Calculated properties

As measured, unstrained RuGe (B20 cubic, P213) has a band gap of 0.15 eV (ceramic, electrical resistivity).
Task: estimate the B3PW91 result for B20 RuGe (P2_13, cubic) (+1% axial strain along [110] at fixed cross-section) (remark: doubtful).
Answer: computed minimum vertical band gap 1.063 eV

Q: What does DD-r²SCANH give for Al4S4TeSe (Imm2)?
A: The computed minimum vertical band gap is 4.447 eV.